Computed values

Crystal; Space group; System; Functional; Remark; Result; experiment
TlAuP2; R3m; -; PET-MAD-S 1.6 (machine-learned potential); -; formation energy per atom 0.3 eV atom⁻¹; -
(100)-oriented NbNO surface; I4_1md; 3.9 Å film; DFT-PBE; doubtful: it includes the strain energy of another functional's geometry; γ_surf 0.5 J m⁻²; -
ordered InBr0.5Cl0.5; Pm; -; GW (G₀W₀@PBE); -; calculated E_gap 1.9 eV; -
tetragonal PtS; -; -; vdW-DF2; -; atomic volume 21 Å^3/atom; volume = 18.36 Å³/atom (diffraction)
PbSi5Ge6; Cm; -; DFT (LDA); -; atomic volume 22 Å^3/atom; -
InGaSSe; R3m; sheet, 2 layers; r2SCAN+D3(BJ); doubtful; ionization potential 6.4 eV; -
(10-10)-oriented NbC surface; P6_3/mmc; 9.6 Å film; DFT (LDA); doubtful: it includes the strain energy of another functional's geometry; γ_surf 2.4 J m⁻²; NbC (Fm-3m): mean surface energy = 2.35 J/m²
(11-20)-oriented ordered MgS0.5Se0.5 surface; R3m; 14.2 Å film; DFT-PBE; -; CBM depth below vacuum 3.5 eV; -
ordered Cs2.5Rb0.5AuGe4; Pm; -; MACE-MPA-0 (machine-learned potential); -; "transverse wave speed cT in a polycrystalline solid 1.177 km s⁻¹; ΘD (elastic) 117.3 K"; -
(100)-oriented ScVGe2 surface; Pmn2_1; 5.6 Å film; DFT-PBEsol; doubtful: it includes the strain energy of another functional's geometry; γ_surf 1.4 J m⁻²; -
HfSnMoS6; -; substitutional Ga on the Sn site in a sheet, 1 in 4; DFT-PBEsol; doubtful; ionization potential 5.6 eV; -
W2TiVO8; Immm; neutral vanadium-on-W antisite defect, 36-atom cell; HSE06+D3(BJ)-ATM; not the ground state; "net spin magnetization integrated over the cell 9.999 μ_B; highest spin magnetic moment among all atomic sites 1.602 μ_B"; -
ZrTaB4; P6/mmm; substitutional Hf on the Zr site, 1 in 4; DFT-PBE; doubtful: it includes the strain energy of another functional's geometry; ΔE_sub 0.1 eV; -
V3CrO4Cl4; -; isolated sheet; DFT-PBE; -; "average nearest-neighbour interatomic distance 2.097 Å; geometric thickness (center to center of the outermost atoms) 5.150 Å; cell length a 6.619 Å; b lattice parameter 7.628 Å; mean Cr–neighbor distance (4 nearest neighbors) 2.015 Å; mean V–neighbor distance (4 nearest neighbors) 2.035 Å"; -
Ti5CN4; I4/m; -; DFT-PBE; -; electronic DOS in a window of about ±0.4 eV centered on the Fermi energy 0.387 states/eV per atom; -
(100)-oriented Ba2SnPbO6 surface; I4/m; 11.8 Å film; DFT-PBEsol; -; CBM depth below vacuum 5.7 eV; -
ordered GaSb0.25As0.75; P-43m; -; DFT (LDA); -; bulk modulus K 69 GPa; -
Mg2ZnCl6; C2/m; isolated sheet, 2 layers; MACE-MPA-0+D3(BJ) (machine-learned potential); -; cleavage energy Ecl 0.2 J m⁻²; -
TiCrCN; R3m; -; DFT-HSE06; not the ground state; magnetization M 0.7 μB/atom; -
MgSnSiO5; Amm2; -; DFT-r2SCAN; doubtful; direction-averaged hole mass mh (harmonic mean) 2.703 m0; -
GeSe2; Ibam; -; PBE+D3; -; atomic volume 29 Å^3/atom; -
(100)-oriented Mg5ZnO6 surface; C2/m; 19.2 Å film; DFT (LDA); -; ionization potential 5.3 eV; -
Cs4NBr; P-43m; -; MACE-MPA-0 (machine-learned potential); -; atomic volume 66 Å^3/atom; -
(100)-oriented ordered In0.5Ga0.5Se0.5Te0.5 surface; C2; 4.2 Å film; DFT (LDA); -; CBM depth below vacuum 4.2 eV; -